Computed values

Calculations on trigonal VCrGaC (space group P-3m1) with PBEsol yield a volume of 11.1 Å³ per atom.
Calculations on NiAs-type titanium monotelluride with PBEsol yield a volume of 20.4 Å³ per atom. When TiTe (P63/mmc) is measured, the volume is 20.34 Å³/atom (diffraction).
With r²SCAN, we obtain for Ag7PrO12 (space group Im-3, cubic) (+2.25% uniaxial deformation along [110], cell otherwise fixed) a mean distance to the nearest neighbour of 2.094 Å, a shortest distance from Pr to its first shell of neighbours of 2.707 Å and a longest distance from Pr to its first shell of neighbours of 2.749 Å.
Calculations on cubic NiAlSn (space group F-43m) with r²SCAN yield a density of 6.633 g/cm³, a mean distance to the nearest neighbour of 2.552 Å, a lattice constant a of 5.893 Å and a mean distance from the Sn site to its 4 nearest neighbours of 2.552 Å.
Calculations on Ti2Ta2Se7Te (space group Pm) (-3% biaxial strain in the (001) plane) with r2SCAN+D3(BJ) yield a volume of 21.7 Å³ per atom.
With PET-OMat-S (machine-learned potential), we obtain for Hf4CoNi3Ge4 (space group I-42m) (-2% biaxial strain in the (001) plane) a volume of 15.3 Å³ per atom.
Calculations on MgZnBiSbN4 (space group Pc) (+2% biaxial strain in the (001) plane) with HSE06 yield a computed band gap of 1.78 eV.
Calculations on monoclinic BaSbS$_{2}$F (space group P2$_{1}$/c) with r2SCAN+D3(BJ) yield an energy of formation of -2.04 eV per atom.
With r2SCAN+SOC, we obtain for orthorhombic Sn$_{2}$GeC$_{5}$ (space group Imm2) a density of states within about 0.4 eV of the Fermi level of 0.249 states/eV per atom.
With DD-r2SCANH+SOC, we obtain for monoclinic CI$_{2}$OS (space group P2$_{1}$/c) a computed band gap of 2.89 eV.
Calculations on tetragonal Ta$_{3}$Cu$_{5}$ (space group P4/mmm) with r²SCAN yield a volume of 14.0 Å³ per atom.
Calculations on orthorhombic VCo$_{2}$ (space group Immm) (on the lattice of VPt2) with BEEF-vdW (remark: doubtful) yield a density of states within about 0.2 eV of the Fermi level of 1.773 states/eV per atom, a mean Fermi velocity of 2.093 10⁵ m/s, a spin polarisation near the Fermi level of -42.99 % and a largest spin moment on one atom of 1.578 μB.
With r²SCAN, we obtain for orthorhombic Au$_{3}$NbTe$_{4}$ (space group Ima2) an energy of formation of -0.12 eV per atom.
With SCAN, we obtain for CdMgSe2 (space group P3m1) (remark: doubtful: it includes the strain energy of another functional's geometry) an energy of formation of -1.07 eV per atom.
With HSE06+D3, we obtain for alpha-nitrogen (space group Pa-3) (started as P213) (remark: doubtful: two programs disagree under rev-vdW-DF2) a lattice constant a of 5.546 Å. Experiment gives it a = 5.66 Å (cubic, cryogenic solid).
With rev-vdW-DF2, we obtain for TeO3 (space group Ama2) (remark: doubtful) a hole mass (harmonic mean over directions) of 2.760 m_e.
Calculations on tetragonal KRbNaHoF$_{6}$ (space group P4/nmm) with HSE06 yield a net moment of 0.40 μB per atom.
With mBEEF, we obtain for tetragonal NpNi$_{2}$Si$_{2}$ (space group I4/mmm) (+1.5% biaxial strain in the (110) plane) a computed band gap of 0.00 eV.
Calculations on orthorhombic CsRb$_{3}$P$_{2}$Br$_{10}$ (space group Pmm2) with r²SCAN yield a volume of 36.7 Å³ per atom.
With BEEF-vdW, we obtain for WNb3C2N2 (space group P3m1) a volume of 11.0 Å³ per atom.
Calculations on WNi3 (space group Pmmn) with PET-OMat-S (machine-learned potential) yield a bulk modulus of 245 GPa.
Calculations on Hf4TiS5Se5 (space group P3m1) with HSE06+D3(BJ) (remark: doubtful: the run may have ended in a false, metastable or unconverged electronic or spin state) yield a computed band gap of 0.49 eV.
Calculations on Cs2InI5 (space group P4/mmm) with PBEsol (remark: doubtful) yield a hole mass (harmonic mean over directions) of 0.774 m_e.
With vdW-DF2, we obtain for CsRb2CoO4 (space group I-4m2) a net moment of 0.50 μB per atom.
Calculations on hexagonal molybdenum monoarsenide (space group P6$_{3}$/mmc) with PBEsol yield a density of states within about 0.4 eV of the Fermi level of 0.508 states/eV per atom, a shear modulus (Hill average) of 118.6 GPa, a Young's modulus (Hill average) of 297.2 GPa, a Poisson's ratio (Hill average) of 0.253, a longitudinal speed of sound in a polycrystal of 6.320 km/s and a transverse speed of sound in a polycrystal of 3.632 km/s.
Calculations on tetragonal Cd$_{7}$STe$_{6}$ (space group I-4m2) with HSE06 yield a computed smallest direct gap of 1.463 eV.
Calculations on hexagonal CsPdBr$_{3}$ (space group P6$_{3}$/mmc) with PBEsol+DMFT yield a largest lasting moment of a d shell in the paramagnet of 1.219 μB and a largest instantaneous moment of a d shell of 1.394 μB.
Calculations on rhombohedral Sc$_{4}$PdNi$_{3}$ (space group R-3m) (-1% biaxial strain in the (0001) plane) with r²SCAN yield a volume of 16.1 Å³ per atom.
With r²SCAN, we obtain for tetragonal AgPbTeF (space group P4/nmm) a lowest optical phonon at the zone centre (negative if imaginary) of 30.07 cm⁻¹.
Calculations on Ti4WCu3 (space group P4/mmm) (-3% biaxial strain in the (100) plane) with r²SCAN yield a net moment of 0.29 μB per atom.
With HSE06, we obtain for Cd4MnPd5 (space group P4/mmm) (no spin) (remark: doubtful: the cell isn't fully relaxed) a volume of 16.4 Å³ per atom.
With SevenNet-0 (machine-learned potential), we obtain for Hf2Se3 (space group C2/m) (remark: without LO-TO splitting) a top optical phonon of 210 cm⁻¹.